We ran r²SCAN on rhombohedral YCd2AsO6 in R3, rhombohedral (lattice parameters set to YCd2SbO6 values) and found that its lowest optical phonon at the zone centre (negative if imaginary) is 77.00 cm⁻¹, its mean electronic relative permittivity is 4.450 and its long-wavelength refractive index (mean over directions) is 2.109.

We ran r²SCAN on tetragonal Ba2PtSe in P4/mmm, tetragonal and found that its hole mass (harmonic mean over directions) is 0.350 m_e.

When trigonal cadmium diarsenide in P-3m1, trigonal is calculated with HSE, the calculated band gap is 0.00 eV. Experimentally, CdAs2 (I4122) has a band gap of 1.0 eV (approximate value, crystalline).

When rhombohedral Sn3Te2Se in R32, rhombohedral is calculated with HISS, the calculated band gap is 0.00 eV.

When AsSBr in P-1 is calculated with rVV10, the lattice constant a is 3.774 Å, the lattice constant b is 6.593 Å, the lattice constant c is 6.636 Å, the density is 3.998 g/cm³, the mean distance to the nearest neighbour is 2.537 Å and the shortest distance from As to its first shell of neighbours is 2.389 Å.

We ran PET-MAD-S 1.6 (machine-learned potential) on trigonal Ga2Al2PBi3 in P3m1, trigonal (remark: without LO-TO splitting) and found that its highest zone-center phonon frequency is 396 cm-1.

When OsPSb in Pmn21 is calculated with r²SCAN, the mean electron effective mass is 0.63 m_e.

When tetragonal bismuth antimonate in I4_1/a, tetragonal is calculated with SG4, the volume is 13.5 Å³/atom. Experiment gives BiSbO4 (C2/c) a volume of 12.86 Å³/atom (293 K, diffraction).